First-principles data

1. tetragonal TaGa₂Al₃ in #115, at the lattice parameters of HfGa₂Al₃: HSE06 (remark: without LO-TO splitting) highest optical phonon frequency at Γ 321 cm-1
2. orthorhombic La₂CuAu in #38: BEEF-vdW density of electronic states g(E) within roughly 0.2 eV on either side of the Fermi level 0.997 states/eV per atom, Fermi-surface average of v_F 2.863 10⁵ m/s
3. cubic Pt₇Au in #225: PBEsol lowest q = 0 optical phonon frequency ν_opt (minus sign if imaginary) 82.78 cm-1
4. tetragonal NbVIr₂ in #123: PBEsol (remark: without LO-TO splitting) highest optical phonon frequency at Γ 301 cm-1
5. rhombohedral Ca₂PtGaO₆ in #148, at 16 GPa: PBEsol (remark: without LO-TO splitting) highest optical phonon frequency at Γ 813 cm-1
6. B19 TiAu, biaxial ε_∥ = -1%, (100) plane: TPSS density of electronic states g(E) within roughly 0.2 eV on either side of the Fermi level 0.836 states/eV per atom, Fermi-surface average of v_F 3.184 10⁵ m/s, spin polarization near E_F 22.51 %, maximum site-projected spin moment 0.746 μB [lab value: unstrained TiAu (orthorhombic Pmma): ordered moment 0.15 μB (for Ti, neutron diffraction)]
7. CuAl3As2S2 in P-4m2: PBEsol E_f -0.61 eV atom⁻¹
8. orthorhombic ordered Ta₀.₅Nb₀.₅N in #38: r2SCAN mean separation ⟨d⟩ between tantalum and its 6 closest neighbors 2.199 angstrom
9. monoclinic In₂Ti₂O₇ in #12: r²SCAN+D3(BJ)-ATM (remark: doubtful) m_e* 0.89 m_0
10. GaP in P-6m2: MS-B86bl E_f 0.18 eV atom⁻¹ [lab value: GaP (F-43m): formation enthalpy -103.8 kJ/mol (from red phosphorus)]
11. orthorhombic AsTaO₄ in #30: PBEsol E_f -2.12 eV atom⁻¹
12. hexagonal TiPtSi in #189: PBEsol E_f -1.03 eV atom⁻¹
13. rhombohedral MgZn₆Se₆Te in #160: PBEsol lowest q = 0 optical phonon frequency ν_opt (minus sign if imaginary) 23.90 cm-1, lattice thermal conductivity (κ_xx + κ_yy + κ_zz)/3 at 300 K 7.420 W/(m·K), lattice thermal conductivity κ_⊥ (normal to c) at 300 K 8.359 W/(m·K), c-axis phonon thermal conductivity κ_ph at T = 300 K 5.543 W/(m·K), Tr(κ_L)/3 at 300 K with zero isotopic mass variance 7.728 W/(m·K)
14. hexagonal Zn₂C in #194: SevenNet-0 (machine-learned potential) VRH shear modulus G 25.57 GPa, VRH Young's modulus 68.73 GPa, elastic constant C11 137.0 GPa, elastic constant C12 39.26 GPa, elastic constant C13 51.83 GPa, elastic constant C33 103.3 GPa
15. cubic Cu₃AuSn₄Sb₄ in #215: r2SCAN (remark: doubtful) maximum phonon frequency at Γ (simulation cell) 128.5 cm-1
16. tetragonal CrRh₂Sn in #139, uniaxially strained by -1% along [110]: PBEsol density of electronic states g(E) within roughly 0.4 eV on either side of the Fermi level 0.551 states/eV per atom, maximum phonon frequency at Γ (simulation cell) 257.6 cm-1, maximum site-projected spin moment 2.670 μB, E(ε) − E(0) 1.112 meV atom⁻¹, stress along the uniaxial loading direction (positive for tension) -2.668 GPa
17. tetragonal CsRbHfBr₆ in #82: TM (remark: doubtful) volume 33.4 A^3/atom
18. tetragonal AgMn₂TlTe₄ in #121: HSE06 (remark: without LO-TO splitting) highest optical phonon frequency at Γ 184 cm-1
19. triclinic MnCr₂Se₄ in #2: PET-OMat-S (machine-learned potential) (remark: doubtful) incompressibility 54 GPa
20. tetragonal InAl₂NP₂ in #119, ε = -4.5% along [001], all other strain components zero: TPSSh calculated band gap E_g 1.27 eV
21. rock-salt scandium phosphide: optB88-vdW (remark: without LO-TO splitting) highest optical phonon frequency at Γ 301 cm-1
22. trigonal ordered Mg₀.₂₅Hg₀.₇₅S in #156: LDA lowest q = 0 optical phonon frequency ν_opt (minus sign if imaginary) 22.50 cm-1
23. orthorhombic CdSeO₄ (cadmium selenate) in #31, at the lattice parameters of MgSeO₄: CAM-B3LYP calculated lowest direct bandgap 7.482 eV
24. diamond cubic tin, biaxial ε_∥ = +1%, (110) plane: r2SCAN density of electronic states g(E) within roughly 0.2 eV on either side of the Fermi level 0.038 states/eV per atom, E(ε) − E(0) 1.967 meV atom⁻¹, mean biaxial stress (tension positive) 0.851 GPa
25. Zr2MnCo6Sn3 in Immm: PBEsol incompressibility 176 GPa
26. La2RhC in Immm: mBEEF density of electronic states g(E) within roughly 0.2 eV on either side of the Fermi level 0.769 states/eV per atom, Fermi-surface average of v_F 3.377 10⁵ m/s
27. tetragonal Ta₂MoIr in #123: PBEsol incompressibility 269 GPa
28. tetragonal Zr₂NiAl₈ in #123: PBEsol ρ(300 K) 22.2 μΩ·cm
29. trigonal SrAg₂Se₂ in #164: BLYP lowest q = 0 optical phonon frequency ν_opt (minus sign if imaginary) 40.43 cm-1
30. TaTi2N3 in P63mc: MACE-MPA-0 (machine-learned potential) elastic constant C44 64.74 GPa, Voigt-Reuss-Hill Poisson ratio ν_VRH 0.387, v_L (polycrystal) 6.397 km/s, polycrystalline transverse sound velocity 2.749 km/s, Θ_D (elastic) 403.2 K
31. NaHfZrN3 in C2/m: PBEsol polycrystalline transverse sound velocity 3.482 km/s, Θ_D (elastic) 494.1 K
32. CrFe4Pt in F-43m: PBEsol (remark: doubtful) volume 11.8 A^3/atom